First-principles data

Within rMS-RPBEl, Sc₂VAsO₈ (Amm2) is found to have a threshold energy for strong absorption (10 per micrometer) of 4.136 eV, an optical reflectance for 589 nm light of 12.61 %, an index of refraction n for 589 nm light of 2.101, a k (589 nm) of 0.000, an index of refraction n for 193 nm light of 2.182 and a k (193 nm) of 1.068.
Mg2HgZnS4 (Cm) (+1.5% biaxial strain in the (010) plane) was studied in DFT (r2SCAN), where its threshold energy for strong absorption (10 per micrometer) equals 2.931 eV, its optical reflectance for 589 nm light equals 19.31 %, its index of refraction n for 589 nm light equals 2.557, its k (589 nm) equals 0.153, its index of refraction n for 193 nm light equals 2.497 and its k (193 nm) equals 1.539.
Ba3SnF2 (Cmcm) (at 1 GPa) was studied in evGW0@r2SCAN, where its threshold energy for strong absorption (10 per micrometer) equals 1.620 eV, its optical reflectance for 589 nm light equals 39.45 %, its index of refraction n for 589 nm light equals 3.339, its k (589 nm) equals 1.797, its index of refraction n for 193 nm light equals 0.777 and its k (193 nm) equals 1.077.
Within hybrid DFT (HSE06), ordered Cs₀.₅K₀.₅O₄Br₀.₅Cl₀.₅ (R3m) is found to have a threshold energy for strong absorption (10 per micrometer) of 7.452 eV, an optical reflectance for 589 nm light of 4.559 %, an index of refraction n for 589 nm light of 1.543, a k (589 nm) of 0.000, an index of refraction n for 193 nm light of 1.725 and a k (193 nm) of 0.006.
2H-tungsten diselenide ([11̄00], [112̄0] shear strain component = +1.12%) was studied in r2SCAN+rVV10, where its threshold energy for strong absorption (10 per micrometer) equals 1.813 eV, its optical reflectance for 589 nm light equals 38.53 %, its index of refraction n for 589 nm light equals 4.220, its k (589 nm) equals 0.462, its index of refraction n for 193 nm light equals 1.818 and its k (193 nm) equals 2.397. Measurements on unstrained WSe2 (P63/mmc) find a refractive index of 4.5 (at 589 nm, only one index listed).
Within DFT (PBEsol), manganese molybdate (P4/nbm) (constrained to the CaMoO₄ lattice) is found to have a threshold energy for strong absorption (10 per micrometer) of 2.632 eV, an optical reflectance for 589 nm light of 24.87 %, an index of refraction n for 589 nm light of 2.974, a k (589 nm) of 0.207, an index of refraction n for 193 nm light of 2.019 and a k (193 nm) of 1.378. Experiment gives unstrained MnMoO4 (C2/m) a refractive index of 2.11 (mean index, strongly birefringent).
Within B3LYP, KAgPtF₆ (P312) is found to have a threshold energy for strong absorption (10 per micrometer) of 4.398 eV, an optical reflectance for 589 nm light of 4.712 %, an index of refraction n for 589 nm light of 1.554, a k (589 nm) of 0.000, an index of refraction n for 193 nm light of 1.703 and a k (193 nm) of 0.006.
Within r2SCAN+rVV10, SnPb₅O₈ (P1̄) is found to have a threshold energy for strong absorption (10 per micrometer) of 3.043 eV, an optical reflectance for 589 nm light of 18.87 %, an index of refraction n for 589 nm light of 2.536, a k (589 nm) of 0.000, an index of refraction n for 193 nm light of 1.583 and a k (193 nm) of 1.402.
γ-germanium(IV) nitride (Fd3̄m) ((110) biaxial strain, ε = -2.4%) was studied in mBJ, where its threshold energy for strong absorption (10 per micrometer) equals 5.518 eV, its optical reflectance for 589 nm light equals 15.40 %, its index of refraction n for 589 nm light equals 2.292, its k (589 nm) equals 0.000, its index of refraction n for 193 nm light equals 2.945 and its k (193 nm) equals 0.453. When unstrained Ge3N4 (Fd-3m) is measured, the refractive index is 2.4 (Brillouin scattering combined with laser ultrasonics).
Within evGW0@r2SCAN, Sc₂In₂P₃F₃ (C2) is found to have a threshold energy for strong absorption (10 per micrometer) of 2.436 eV, an optical reflectance for 589 nm light of 27.55 %, an index of refraction n for 589 nm light of 3.194, a k (589 nm) of 0.210, an index of refraction n for 193 nm light of 1.501 and a k (193 nm) of 1.666.
CuCNS (P63mc) was studied in DFT (PBEsol), where its threshold energy for strong absorption (10 per micrometer) equals 3.066 eV, its optical reflectance for 589 nm light equals 20.19 %, its index of refraction n for 589 nm light equals 2.632, its k (589 nm) equals 0.000, its index of refraction n for 193 nm light equals 1.883 and its k (193 nm) equals 0.728.
gold trichloride (P2₁/c) (+2.25% (001) biaxial strain, out-of-plane dimension fixed) was studied in rMS-RPBEl, where its threshold energy for strong absorption (10 per micrometer) equals 1.999 eV, its optical reflectance for 589 nm light equals 25.66 %, its index of refraction n for 589 nm light equals 2.835, its k (589 nm) equals 0.741, its index of refraction n for 193 nm light equals 1.590 and its k (193 nm) equals 0.435.